## Co3F10 (P-1)
r2SCAN+U results
average volume per atom: 12.6 A^3/atom

## CuAlCl₄ (P3₁21)
r2SCAN+rVV10 results
average volume per atom: 24.2 A^3/atom
experimental value: CuAlCl4 (Pna21): volume = 25.06 Å³/atom (293 K, diffraction)

## CeSn3 (Pm-3m)
r²SCAN results
average volume per atom: 26.6 A^3/atom
experimental value: volume = 26.14 Å³/atom (diffraction)

## Tl₂Hg₃S₄ (R3m)
GGA-PBEsol results
average volume per atom: 26.5 A^3/atom
experimental value: Tl2Hg3S4 (C2/c): volume = 25.07 Å³/atom (293 K, diffraction)

## In5SnSb3Te (P1)
r2SCAN+rVV10 results
average volume per atom: 35.1 A^3/atom

## B2 RbCl
r2SCAN+U+rVV10 results
average volume per atom: 29.3 A^3/atom
experimental value: RbCl (Fm-3m): volume = 35.60 Å³/atom (diffraction)

## Ar₂KVF₆ (Fm-3m), spin-unpolarized
r²SCAN results
average volume per atom: 18.4 A^3/atom

## RbAuSe2 (P2/m)
r2SCAN+rVV10 results
average volume per atom: 30.4 A^3/atom

## RbMgSb (P4/nmm)
r²SCAN results
average volume per atom: 34.2 A^3/atom

## TaSeS (P6₃mc)
r2SCAN+rVV10 results
average volume per atom: 20.8 A^3/atom

## Cs₃Co₂Fe₂O₈ (P1)
r2SCAN+U results
average volume per atom: 19.1 A^3/atom

## Fe₅CoB₂ (I4/mcm)
r²SCAN results
average volume per atom: 10.1 A^3/atom